Benchmark for NH4AlBP2O8(OH) (P21/c)

Volume: lab: 9.30 Å³/atom (295 K, diffraction) | calculated: r2SCAN meta-GGA 9.34 Å³/atom